Simulation summary

| compound | space group | case | functional | remark | cell volume per atom [A^3/atom] | observed |
|---|---|---|---|---|---|---|
| hexagonal Mg₂Ni | P6₂22 | at 15 GPa | EAM (force field) | doubtful: it relaxed to a cell whose proportions differ from the given one's by over 8% | 16 | Mg2Ni (P6222) at ambient pressure: volume 17.17 Å³/atom (diffraction) |
| ZrSi₂O₆ | C222 | - | r2SCAN | - | 17 | - |
| Zr3Te2S | R32 | +0.8% biaxial strain in the (0001) plane | PET-OMat-S (machine-learned potential) | - | 23 | - |
| Sc2CaHfO6 | R3 | - | SevenNet-l3i5 (machine-learned potential) | - | 13 | - |
| Li₂O | Pn-3m | - | PET-OMAD-S (machine-learned potential) | - | 12 | Li2O (Fm-3m): volume 8.23 Å³/atom (diffraction) |
| AlNbO₄ | P2₁ | - | SevenNet-l3i5 (machine-learned potential) | - | 10 | - |
| NbTa3Si4 | Pmmm | - | PBEsol | - | 15 | - |
| NaCrO₂ | C2/m | at 4 GPa | MACE-MPA-0 (machine-learned potential) | doubtful | 11 | - |
| ordered Sc₀.₅Ga₀.₅N | P4/mmm | - | LDA | - | 10 | - |
| AuAlTeSe | Pmm2 | at 4 GPa | PET-OMAD-S+D3(BJ) (machine-learned potential) | - | 21 | - |
| WMo₂ | Fmmm | - | revPBE | - | 16 | - |
| Ta₂N₂PCl | Pc | - | PET-MAD-S 1.6 (machine-learned potential) | - | 14 | - |
| ordered Sc₀.₅Ga₀.₂₅Al₀.₂₅N | P4/mmm | - | PBEsol | - | 10 | - |
| Cd4SSe2Te | P3m1 | +0.75% biaxial strain in the (0001) plane | PBE | - | 30 | - |
| Mg₂LaTaO₆ | C2/m | - | SevenNet-0 (machine-learned potential) | - | 14 | - |
| ordered In₀.₅Ga₀.₅P | Pmn2₁ | - | PBEsol | - | 23 | - |
| ordered In₀.₅Al₀.₅P | P3m1 | - | GFN1-xTB (tight binding) | - | 24 | - |
| Pd2Ni6Ge7Si | Pm | -0.5% biaxial strain in the (001) plane | SevenNet-0 (machine-learned potential) | - | 14 | - |
| WSSe | P-3m1 | -0.75% uniaxial strain along [11-20] | optB88-vdW | - | 20 | - |
| ZrTaSnSe₆ | P3m1 | -0.5% uniaxial strain along [11-20] | rev-vdW-DF2 | - | 24 | - |
| CsInCl4 | P42/nmc | -2.25% biaxial strain in the (001) plane | PBEsol | - | 36 | - |
| Th₃Si₂ | P4/mbm | - | SevenNet-l3i5 (machine-learned potential) | - | 26 | volume 25.50 Å³/atom (diffraction) |
| KLaSn₂O₆ | P4/mmm | - | MACE-MPA-0 (machine-learned potential) | - | 14 | - |
| ordered NbReSe₃.₅Te₀.₅ | Pm | - | PBE+D3(BJ) | - | 21 | - |
| Fe₇Co | Im-3m | +2% biaxial strain in the (001) plane | PBEsol | - | 11 | - |
| TaOS | Pmn2₁ | - | PBE | - | 16 | - |
| TiVGe₂Si₂ | F222 | +0.8% uniaxial strain along [100] | PET-OMAD-S (machine-learned potential) | - | 14 | - |
| LaYAl2O6 | P4/mmm | at 20 GPa | PBEsol | - | 10 | - |
| SrBiO₂I | Cmcm | -1.5% uniaxial strain along [100] | PBEsol+D3 | - | 22 | unstrained SrBiO2I (Cmcm): volume 22.80 Å³/atom (diffraction) |
| ordered ZnS₀.₆₂₅Se₀.₃₇₅ | P3m1 | -2% uniaxial strain along [1-100] | PET-OMat-S (machine-learned potential) | - | 21 | - |
| orthorhombic PtSi | Pnma | -1.2% biaxial strain in the (001) plane | PBEsol | - | 15 | unstrained PtSi (Pnma): volume 14.79 Å³/atom (diffraction) |
| CsTlP2S6 | Imm2 | - | PBE | - | 32 | - |